Simulation summary

C18H12N2O2 (P-1); rVV10; cell length b 6.260 Å; unit-cell parameter c 13.61 Å; density 1.496 g/cc; mean NN distance 1.158 Å [measured: a = 3.817, b = 6.516, c = 13.531 Å (single crystal, 293 K, single-crystal X-ray diffraction, on the paper's own axes)]
Sc2Fe2CSn2 (C2/m), spins ferromagnetic; r²SCAN; magnetization M 0.77 μB per atom
Ti2Pt3S3Se7 (P3m1), at p = 4 GPa; r²SCAN+D3(BJ); atomic volume 19.2 Å^3/atom
antiperovskite Ba3SnO (Pm-3m), under uniaxial strain of -1.5% in the [001] direction; MACE-MPA-0 (machine-learned potential); atomic volume 32.9 Å^3/atom [measured: unstrained Ba3SnO (Pm-3m): volume 32.34 Å³/atom (diffraction)]
SbAs5S3Se6 (Cm), under uniaxial strain of -1.5% in the [100] direction; rev-vdW-DF2 (remark: doubtful: the gap is so narrow that the bands may be inverted); hole eff. mass (directional harmonic avg.) 0.239 mₑ
ordered Hf0.5Zr0.5WCN (C2/m); GGA-PBEsol; E_f -0.63 eV atom⁻¹
magnesium tin oxide MgSn3O4 (P4mm); r²SCAN0; theoretical E_gap 1.55 eV
strontium nickel tungstate (I4/m); mBJ; electron effective mass m* 2.12 mₑ
barium rhodium silicide BaRhSi (P2_13), (110) plane strained biaxially by -3%, remaining dimensions unchanged; r²SCAN; mean NN distance 2.540 Å; shortest Si–neighbor distance in the first coordination shell 2.324 Å; d_max from Si to its first coordination shell 2.345 Å
neptunium (Im-3m); GGA-PBEsol; DOS near EF (about ±0.2 eV) 3.320 states/eV per atom; average vF 2.919 10⁵ m/s
Co4Ga3Ge (R3); GGA-PBEsol; magnetization M 0.24 μB per atom
ZnAsP (I2_12_12_1); mBEEF; hole eff. mass (directional harmonic avg.) 0.260 mₑ
magnesium germanide (P4/nmm); LDA; atomic volume 19.8 Å^3/atom
vanadium phosphide V5P6 (Cmmm); r²SCAN; magnetization M 0.12 μB per atom
sodium gold hafnium telluride NaAu3HfTe4 (P-43m), (001) plane strained biaxially by +3.6%, remaining dimensions unchanged; HSE; theoretical minimum direct band gap 1.556 eV; hole eff. mass (directional harmonic avg.) 0.380 mₑ; energy difference ΔE with respect to the unstrained lattice 18.74 meV per atom; ⟨σ∥⟩ (tension positive) 2.394 GPa
titanium mononitride (P-6m2); MS2 (remark: doubtful: it includes the strain energy of another functional's geometry); E_f -1.51 eV atom⁻¹ [measured: TiN (rock-salt (B1), Fm-3m): formation enthalpy -338 kJ/mol (293 K)]